As measured, Co1 O3 Sr1 (Pm-3m) has a volume of 11.23 Å³/atom (diffraction). Within r2SCAN+U, Co1 O3 Sr1 (space group C2221, no. 20) is found to have a volume of 11.4 Å³/atom.
Within r2SCAN, Ca2NiZn3Ga4 (space group P-4m2) is found to have a colour CIELAB (L*) of 81, a colour CIELAB (a*) of 7, a colour CIELAB (b*) of 6 and a colour CIELAB (C*) of 9.
Within r2SCAN+rVV10 shifted to the HSE06 gap, K1 Pm1 Te4 (space group P4/nbm, no. 125) is found to have a refractive index at 589 nm (across c) of 4.71 and a refractive index at 589 nm (along c) of 2.65.
Within r2SCAN+rVV10, Ba3 Br2 Si1 (space group Immm, no. 71) is found to have a formation energy of -1.52 eV/atom.